## LuBa$_2$KSi$_2$O$_8$ (C2/c)
r2SCAN results
volume per atom: 15.1 Å³/atom

## SnHf (P2$_1$3)
r2SCAN results
volume per atom: 22.5 Å³/atom
measured: volume = 21.88 Å³/atom (diffraction)

## Pd3HgTlSe2 (R-3m)
r2SCAN results
volume per atom: 20.6 Å³/atom

## Zn$_3$Pd$_2$Lu (P6/mmm)
PBE results
volume per atom: 17.1 Å³/atom

## Li2CuCoO4 (P2/m)
r²SCAN+U results
volume per atom: 8.3 Å³/atom

## Os$_2$Ca$_2$I (P6$_3$/mmc)
r²SCAN+rVV10 results
volume per atom: 26.3 Å³/atom

## Li$_3$KP (P$\bar{3}$m1)
r²SCAN+rVV10 results
volume per atom: 24.4 Å³/atom

## AlLi$_3$Cl$_6$ (R3)
HSE06 results
volume per atom: 19.3 Å³/atom

## β-tantalum oxynitride (P2$_1$/c)
r2SCAN results
volume per atom: 10.7 Å³/atom
measured: volume = 10.66 Å³/atom (diffraction)

## BaB$_2$C$_6$ (P6/mmm)
r2SCAN results
volume per atom: 13.5 Å³/atom

## K2PdH3 (Immm)
r2SCAN results
volume per atom: 16.9 Å³/atom

## CaF2 (Fm-3m)
HSE06 results
volume per atom: 13.6 Å³/atom
measured: volume = 13.50 Å³/atom (100 K, diffraction)

## LiB$_6$C (Amm2)
r2SCAN results
volume per atom: 7.6 Å³/atom

## CuTmLi$_4$O$_4$ (C2/m)
r2SCAN results
volume per atom: 9.8 Å³/atom

## AuCuBa (P6$_3$/mmc)
r2SCAN results
volume per atom: 26.5 Å³/atom

## AlRbSi$_2$O$_6$ (P2$_1$)
r2SCAN results
volume per atom: 15.5 Å³/atom

## NaGeBrF₂ (P2₁/m)
r²SCAN+rVV10 results
volume per atom: 20.2 Å³/atom

## MgKGeP$_2$ (C2/m)
r²SCAN+rVV10 results
volume per atom: 23.6 Å³/atom

## PbAu$_3$Ca$_3$As$_2$ (P$\bar{6}$2m)
r2SCAN results
volume per atom: 22.5 Å³/atom

## BaZnTiO4 (Cc)
r2SCAN results
volume per atom: 16.3 Å³/atom

## BN (P-6m2)
optB86b-vdW results
volume per atom: 8.9 Å³/atom
measured: BN (F-43m): volume = 5.91 Å³/atom (diffraction)

## Li$_3$H (R$\bar{3}$m)
r2SCAN results
volume per atom: 13.9 Å³/atom

## Ir2BeGe2 (P-3m1)
r2SCAN results
volume per atom: 14.5 Å³/atom

## TaSe$_2$Br$_2$ (C2/m)
HSE06+D3 results
volume per atom: 24.0 Å³/atom